First-principles data

At the DFT-PBEsol level, TiSi3O8 [C2, no. 5] (remark: doubtful) shows a hole conductivity effective mass (directional harmonic mean) of 2.773 m_e.
At the SevenNet-l3i5 (machine-learned potential) level, Ga2PAs [P3m1] shows a cell volume per atom of 22 Å^3/atom.
At the DFT-PBEsol level, Zn2Al2O5 [P63/mmc, no. 194] shows a cell volume per atom of 10 Å^3/atom.
At the DFT-PBEsol level, Ca6PBiCl6 [P4/mmm, no. 123] shows a conduction-band effective mass of 0.42 m_e.
At the DFT-PBEsol level, CdZnS2 [P3m1, no. 156] (uniaxial strain ∥ [0001]: +2%, transverse dimensions constant) shows a nearest-neighbor distance averaged over all atoms of 2.400 Å, a shortest Zn nearest-neighbour distance of 2.336 Å and a maximum first-shell bond length around zinc of 2.390 Å.
According to DFT (LDA), Ga5AlN6 [P31m] (+2% uniaxial strain along [11-20], other dimensions held) has a conduction-band effective mass of 0.18 m_e.
At the HSE06@PBE level, MgZn2O3 [Imm2] shows a calculated direct band gap of 3.268 eV. In the lab, MgZn2O3 (alloy, P63mc) shows a band gap of 3.99 eV (film, optical transmission).
At the SevenNet-0 (machine-learned potential) level, LaTa3O9 [C2/m] (-0.8% uniaxial strain along [001]) shows a cell volume per atom of 14 Å^3/atom. Measurements on unstrained LaTa3O9 (Pnma) find a volume of 12.11 Å³/atom (diffraction).